Calculated properties

crystal & symmetry & case & functional & result & observed \\
\hline
BiSBr & P2$_{1}$/m, no. 11 & 2D form, 2 layers & HISS & computed smallest direct gap 3.011 eV; hole effective mass (harmonic mean over directions) 1.155 m₀ & BiSBr (Pnma): smallest direct gap 2.25 eV (nanostructure, optical absorption) \\
HfCu$_{2}$Si$_{2}$ (100) & I4/mmm, no. 139 & 3.7 Å film & DFT-r2SCAN & DOS within ~0.2 eV of E$_{F}$ 0.629 states/eV per atom & - \\